Compound, Symmetry, Case, Functional, Remark, Calculated energy band gap [eV], measured
SnSSe, -, "sheet, -1.2% biaxial strain in its plane", PBE, -, 0.88, -
CoNi, No. 123, -0.75% biaxial strain in the (001) plane, LDA, -, 0.00, -
SnGe2, C2/m, +1% biaxial strain in the (001) plane, PBEsol, -, 0.00, -
CuTlO2, No. 166, -, PBE, -, 0.00, -
NaSbSeTe, -, 2D sheet, HSEsol, -, 0.48, -
AgScSb2O7, No. 119, at 2.5 GPa, r2SCAN0, -, 1.81, -
calcite (CaCO3), -, -0.8% biaxial strain in the (0001) plane, HSE06@PBE, -, 7.20, -
Ga4Al2P3Sb3, No. 115, -, HSE06@PBE, -, 0.85, -
Ca3SO6, P21/m, on the lattice of Pb3SO6, rev-vdW-DF2, -, 2.18, -
Nb2W2Mo, No. 12, -1% biaxial strain in the (001) plane, rSCAN, -, 0.00, -
TiO2, Pca21, on the lattice of ZrO2, r2SCANh, -, 3.33, unstrained TiO2 (phase not stated): band gap = 3.03 eV (0 K)
Sr2HfSnS6, No. 164, at 4.5 GPa, PBEsol, doubtful: the gap is so narrow that the bands may be crossed or inverted, 0.14, -
ordered Ga0.75Al0.25N, No. 38, +2% uniaxial strain along [010], HSE06@PBE, -, 3.43, "Ga0.75Al0.25N (alloy, P63mc): band gap = 3.95 eV (film, 106 nm, 300 K, spectroscopic ellipsometry)"
ordered Ta0.5Nb0.5WSe4, No. 25, -2.4% biaxial strain in the (010) plane, GFN1-xTB (tight binding), -, 0.00, -
ordered Ge0.5Si0.5C, No. 187, +0.5% uniaxial strain along [0001], PBE+D3(BJ), -, 1.35, -
ordered In0.25Ga0.25Al0.5N, No. 156, +3% uniaxial strain along [0001], PBE0@PBE, -, 2.65, -
Hf3Mo3CN5, No. 10, -, LDA, -, 0.00, -
Ge2SnTiO6, No. 123, -, PBE, -, 1.67, -
InAlS3, No. 194, +0.5% uniaxial strain along [11-20], AM05, -, 1.12, -
ordered Mg0.5Zn0.5SnO3, No. 146, -, PBE+D3(BJ), -, 1.69, -
rock-salt CdSe, -, -, TPSS, -, 0.00, "CdSe (hexagonal, P63mc): band gap = 1.8 eV"
LaPdInO4, I4mm, -, PBE, -, 0.00, -
In2V2O3S3, C2, spins ferromagnetic, PBE, -, 0.00, -
PbTiO3, Pm-3m, on the lattice of PbSnO3, r2SCAN, doubtful, 2.03, -
Sr2NbInO6, No. 225, -, HSE06@PBE, -, 5.63, -
LiCo2GaO4, No. 12, "+3% biaxial strain in the (001) plane, other dimensions held", PBEsol, -, 0.00, -
Sr2TiSnO6, No. 25, -, HSE06, -, 3.85, -
Ga3AlO6, R3, +0.8% biaxial strain in the (0001) plane, r2SCAN, -, 4.05, "Al0.5Ga1.5O3 (alloy, monoclinic beta, C2/m): band gap = 5.15 eV (film, XPS energy loss onset)"
HgGeMgO3, No. 25, at 12 GPa, r2SCAN, -, 0.00, -
Pb3ZrSn2O9, No. 99, on the lattice of Pb3ZrTi2O9, HSE06, -, 3.51, -
Ge2Ga2O5, No. 164, -, HSE06@PBE, -, 1.35, -
LuAlO3, R3m, -, HSE06, -, 5.33, -